K2Mn3V8O17 [P1] | r2SCAN+U | V/N 12.4 Å^3/atom
V3CoB2 [Pmm2] | r2SCAN | V/N 10.1 Å^3/atom
α-CrF4 [P42/mnm] | r2SCAN+rVV10 | V/N 11.9 Å^3/atom [expt.: CrF4 (C2/c): volume 12.42 Å³/atom (diffraction)]
Cu3GdPtZn [R3m] | r2SCAN+rVV10 | V/N 14.6 Å^3/atom
BaGaHSn [P3m1] | r2SCAN | V/N 24.2 Å^3/atom
CaCoGaSi [Cmcm] | r2SCAN | V/N 17.2 Å^3/atom
Be11CP6 [R3] | r2SCAN+rVV10 | V/N 12.1 Å^3/atom
La2NiO6Ru [P21/c] | r2SCAN | V/N 12.3 Å^3/atom [expt.: volume 12.28 Å³/atom (diffraction)]